Mg<sub>6</sub>TeS<sub>5</sub> [P31m] by DFT (PBEsol) → formation energy -1.3 eV/atom
Pb<sub>3</sub>Sr<sub>2</sub>BaSe<sub>4</sub>S<sub>2</sub> [C2] by DFT-LDA (remark: doubtful: it includes the strain energy of another functional's geometry) → energy of mixing from BaSr2Pb3S6 and BaSr2Pb3Se6 in the C2/m structure 7.102 meV/atom
TlPdTiLi [F-43m] by DFT (PBEsol) (remark: doubtful) → static dielectric constant 34
B5N4Sb [I-4] by DFT-LDA → volume 8 Å³/atom
Ga<sub>6</sub>AuLa [P4/mmm], at 15 gigapascals by HSE06 hybrid DFT (remark: without LO-TO splitting) → highest zone-center phonon 311 cm-1
TaWV2C4 [P3m1] by DFT (PBEsol) → calculated band gap 0.0 eV
InLuSe<sub>2</sub> [R3m], -0.5% equibiaxial strain in (0001) by HSE06 hybrid DFT → volume 28 Å³/atom
AlZr<sub>2</sub>C MAX phase [P6<sub>3</sub>/mmc] by PET-OMAD-S (machine-learned potential) → volume 17 Å³/atom
InCaCl<sub>3</sub> [Cmcm] by GW (G₀W₀@r2SCAN) → calculated band gap 5.4 eV
potassium hexaiodotellurate [Fm-3m] by HSE06 hybrid DFT → calculated band gap 1.9 eV [lab value: K2TeI6 (P21/c): optical gap 1.38 eV (optical)]
SnSi<sub>3</sub> [R3m] by HSE06 hybrid DFT → calculated smallest direct gap 0.959 eV
CuTi<sub>6</sub>Te<sub>2</sub> [P-62m] by DFT (PBEsol) (remark: without LO-TO splitting) → highest zone-center phonon 297 cm-1
PdAu<sub>2</sub> [I4/mmm] by LDA (VWN)+SOC → calculated band gap 0.0 eV
A15 PtTi<sub>3</sub>, -1% equibiaxial strain in (111) by MEAM (force field) → lowest optical phonon at the zone centre (negative if imaginary) 105.9 cm⁻¹
Pd5AuAg2 [P2/m] by DFT (PBEsol) (remark: without LO-TO splitting) → highest zone-center phonon 217 cm-1
BiMgRbCl<sub>6</sub> [P312] by HSE06 hybrid DFT → calculated smallest direct gap 5.092 eV